crystal, symmetry, case, functional, result, lab value
antiperovskite Mn4N, -, "uniaxial strain ∥ [001]: +1.5%, transverse dimensions constant", DFT-HSE06, electronic density of states near the Fermi level (within about 0.2 eV) 0.539 states/eV per atom; spin polarization ratio near the Fermi energy -83.36 %; largest local magnetic moment (spin contribution) 4.209 Bohr magnetons; elastic strain energy 1.230 meV per atom; tension-positive uniaxial stress 1.969 GPa, "unstrained Mn4N (Pm-3m): ordered moment 3.8 μB (for Mn, 1a site)"
2H-NbSe2, -, "+4.5% (0001) biaxial strain, out-of-plane dimension fixed", GFN1-xTB (tight binding), electronic density of states near the Fermi level (within about 0.2 eV) 1.657 states/eV per atom; elastic strain energy 24.86 meV per atom; ⟨σ∥⟩ (tension positive) 4.363 GPa, -
NbNi2Si3, P-4m2, -, DFT-r2SCAN, electronic density of states near the Fermi level (within about 0.2 eV) 0.479 states/eV per atom, -
MgAl2B6, P6/mmm, -, DFT-r2SCAN, electronic density of states near the Fermi level (within about 0.2 eV) 0.084 states/eV per atom, -
full-Heusler ScCo2Sn, -, at 10 GPa, DFT-HSE06, electronic density of states near the Fermi level (within about 0.2 eV) 0.638 states/eV per atom; spin polarization ratio near the Fermi energy -64.84 %; largest local magnetic moment (spin contribution) 1.661 Bohr magnetons, "ScCo2Sn (Fm-3m) at ambient pressure: ordered moment 0.55 μB (for Co, magnetization at 5 K)"
InGa, P-6m2, -, HSE03, electronic density of states near the Fermi level (within about 0.2 eV) 0.385 states/eV per atom; mean carrier speed at the Fermi energy 16.10 10⁵ m/s, -
VSnS3Se, Pm, -, r²SCAN+D3(BJ)+SOC, electronic density of states near the Fermi level (within about 0.2 eV) 0.360 states/eV per atom; largest local magnetic moment (spin contribution) 1.267 Bohr magnetons; magnitude of the largest atomic orbital magnetic moment 0.022 Bohr magnetons, -
NbBTe, R-3m, -, SCAN+rVV10, electronic density of states near the Fermi level (within about 0.2 eV) 0.170 states/eV per atom, -
Pt3Mg, Cmmm, -, DFT-PBEsol, electronic density of states near the Fermi level (within about 0.2 eV) 0.695 states/eV per atom; mean carrier speed at the Fermi energy 5.312 10⁵ m/s; modulus of rigidity (Hill average) 87.61 GPa; Young's modulus (Voigt–Reuss–Hill average) 231.4 GPa; orientationally averaged unscreened plasma frequency 7.161 eV; ρ × λ (directional average) 6.456 10⁻¹⁶ Ω m², -
LaSnC, P4/nmm, -, GAM, electronic density of states near the Fermi level (within about 0.2 eV) 0.748 states/eV per atom, -
Ti4O5, I4/m, -, HISS, electronic density of states near the Fermi level (within about 0.2 eV) 0.155 states/eV per atom, -
Ni2CoIn3, Cmmm, -, optB88-vdW, electronic density of states near the Fermi level (within about 0.2 eV) 0.607 states/eV per atom, -